compound & space group & theory & bulk modulus [GPa] & observed \\
\hline
Ag2SiSe3 & Cmc21 & SevenNet-l3i5 (machine-learned potential) & 42 & - \\
KRbCoF6 & F-43m & CHGNet 0.3.0 (machine-learned potential) & 21 & - \\
Ga4NP2Sb & P3m1 & MACE-MPA-0 (machine-learned potential) & 60 & - \\
tetragonal perovskite SnTiO3 & - & r2SCAN & 77 & SnTiO3 (R-3): bulk modulus = 23 GPa (synchrotron powder diffraction in a diamond anvil cell to 19 GPa) \\
Ti2V3C4 & C2/m & PBEsol & 241 & - \\
La8Sb4AsS3 & C2/m & MACE-MPA-0 (machine-learned potential) & 59 & - \\
Ba4MgCd3 & Im-3m & PET-OMat-S (machine-learned potential) & 18 & - \\
MgAs2 & Pna21 & r2SCAN & 48 & - \\